Simulation summary

Formula & Space group & System & Functional & Remark & Result & experiment \\
\hline
orthorhombic Cr$_{4}$N & Cmmm & pressurized to 5 GPa & DFT (LDA) & - & density of states within about 0.2 eV of the Fermi level 1.092 states/eV per atom & - \\
CrPt5 & P4/mmm & - & DFT-r2SCAN & without LO-TO splitting & top optical phonon 260 cm⁻¹ & - \\
tetragonal CaYNO & P4/mmm & - & DFT-PBEsol & - & volume 14.0 Å³ per atom & - \\
AlB2N3 & I-4m2 & +2.25% biaxial strain in the (110) plane, other dimensions held & TASK & - & calculated smallest direct gap 4.750 eV & - \\
chalcopyrite MgSiN2 & I-42d & at 5 GPa & evGW0@PBEsol & - & calculated smallest direct gap 5.139 eV & MgSiN2 (Pna21): smallest direct gap = 6.35 eV (film, optical transmittance) \\
infinite-layer SrCuO$_{2}$ & P4/mmm & (001) in-plane biaxial strain of +1.6% & optPBE-vdW & - & volume 14.0 Å³ per atom & - \\
Sr2LaTaO6 & R-3 & on the lattice of Ca2LaTaO6 & DFT-r2SCAN & without LO-TO splitting & top optical phonon 827 cm⁻¹ & - \\
cubic Fr$_{2}$TlGaCl$_{6}$ & Fm$\bar{3}$m & in the Fr$_{2}$TlInCl$_{6}$ lattice & DFT-r2SCAN & - & mean distance to the nearest neighbour 2.791 Å; mean distance from the Ga site to its 6 nearest neighbours 2.405 Å & - \\
antiperovskite Mg$_{3}$NBi & - & - & DFT-PBEsol & - & volume 17.0 Å³ per atom & - \\
rhombohedral CuInAl$_{3}$GaO$_{8}$ & R3m & - & MACE-MPA-0 (machine-learned potential) & - & bulk modulus 171 GPa & - \\
orthorhombic Rb$_{2}$K$_{3}$AgO$_{2}$Te & Pmm2 & (100) in-plane biaxial strain of +3% & DFT-PBEsol & - & energy relative to the unstrained cell 8.244 meV/atom; mean in-plane stress, positive in tension 1.329 GPa & - \\
half-Heusler TiPtGe & F$\bar{4}$3m & (110) in-plane biaxial strain of -1.5% & SCAN+rVV10 & - & energy relative to the unstrained cell 6.891 meV/atom; mean in-plane stress, positive in tension -4.842 GPa & - \\